Simulation summary

| crystal | symmetry | system | measured | method | remark | result |
|---|---|---|---|---|---|---|
| Sr₂PtO₂S₂ | Imm2 | [001] axis strained uniaxially by +1% | - | DFT (PBEsol) | doubtful | electronic DOS in a window of about ±0.2 eV centered on the Fermi energy 0.145 states/eV per atom |
| 2H-aluminum monophosphide | - | [11̄00] axis strained uniaxially by +3% | - | GFN1-xTB (tight binding) | - | total energy per atom referenced to zero strain 5.904 meV/atom; uniaxial stress (+ tensile, − compressive) 2.900 GPa |
| LiAgCuSe₂ | C2/m | - | - | SevenNet-0 (machine-learned potential) | - | bulk modulus B 45 GPa |
| Cu₂NiO₃ | P4₂/mmc | [110] axis strained uniaxially by -1.2% | - | MS2 | - | electronic DOS in a window of about ±0.4 eV centered on the Fermi energy 0.618 states/eV per atom |
| InGaN2 | Cm | - | - | GFN1-xTB (tight binding) | - | mean atomic volume 14.9 Å³ per atom |
| MnZrO₃ | R3c | -1% (0001) biaxial strain | - | DFT (PBE) | - | maximum spin magnetic moment on a single atom 4.328 μB; total energy per atom referenced to zero strain 2.292 meV/atom; mean in-plane stress (negative in compression) -2.762 GPa |
| CuAlSe₂ (copper aluminum selenide) | Amm2 | +2% (001) biaxial strain | unstrained CuAlSe2 (I-42d): volume = 21.54 Å³/atom (diffraction) | rev-vdW-DF2 | - | mean atomic volume 21.0 Å³ per atom |
| ScYAl2O6 | P-3m1 | +0.8% biaxial strain in the (11-20) plane | - | DFT-LDA | - | theoretical band-gap energy 3.83 eV |